{"compound": "Co2CuPt3", "space_group": "P4/mmm", "method": "r²SCAN", "remark": "doubtful: it includes the strain energy of another functional's geometry", "formation energy [eV/atom]": -0.2}
{"compound": "Hf2TaSe6", "space_group": "R-3", "method": "SCAN+rVV10", "formation energy [eV/atom]": -1.2}
{"compound": "AgPd2Sn2", "space_group": "P-3m1", "method": "r²SCAN", "formation energy [eV/atom]": -0.4}
{"compound": "S4Se4TaW3", "space_group": "Cm", "method": "r2SCAN+D3(BJ)", "formation energy [eV/atom]": -0.9}
{"compound": "La4SeS3", "space_group": "Pm-3m", "method": "r2SCAN+D3(BJ)-ATM", "formation energy [eV/atom]": -2.5}
{"compound": "Rb2TiBr2Cl4", "space_group": "I4/mmm", "method": "HSE", "formation energy [eV/atom]": -1.9}
{"compound": "In2Ga3Al3As8", "space_group": "R3m", "method": "MACE-MPA-0 (machine-learned potential)", "formation energy [eV/atom]": -0.4}
{"compound": "Ti5Si4", "space_group": "P41212", "method": "MACE-MPA-0 (machine-learned potential)", "formation energy [eV/atom]": -0.8, "measured": "formation enthalpy -683 kJ/mol (mass spectrometry)"}
{"compound": "NbNi2", "space_group": "Cmcm", "method": "optB86b-vdW", "remark": "doubtful: it includes the strain energy of another functional's geometry", "formation energy [eV/atom]": -0.2}
{"compound": "O16Pt4S3Se", "space_group": "Imm2", "method": "GGA-PBEsol", "remark": "doubtful: the cell isn't fully relaxed", "formation energy [eV/atom]": -0.7}
{"compound": "NSr", "space_group": "C2/m", "method": "TM", "remark": "doubtful: it includes the strain energy of another functional's geometry", "formation energy [eV/atom]": -0.6}
{"compound": "FeIrTi2", "space_group": "P4/mmm", "method": "GGA-PBEsol", "formation energy [eV/atom]": -0.7}
{"compound": "HfTiGe", "space_group": "I4/mmm", "method": "optPBE-vdW", "remark": "doubtful: it includes the strain energy of another functional's geometry", "formation energy [eV/atom]": -0.6}
{"compound": "Zr4Pt2Pd2AlGa3", "space_group": "Imm2", "method": "GGA-PBEsol", "formation energy [eV/atom]": -0.9}
{"compound": "CoNiZr4", "space_group": "Cmme", "method": "MACE-MPA-0 (machine-learned potential)", "formation energy [eV/atom]": -0.3}
{"compound": "Nb8Sc", "space_group": "I4/mmm", "method": "PET-OMAD-S (machine-learned potential)", "formation energy [eV/atom]": 0.1}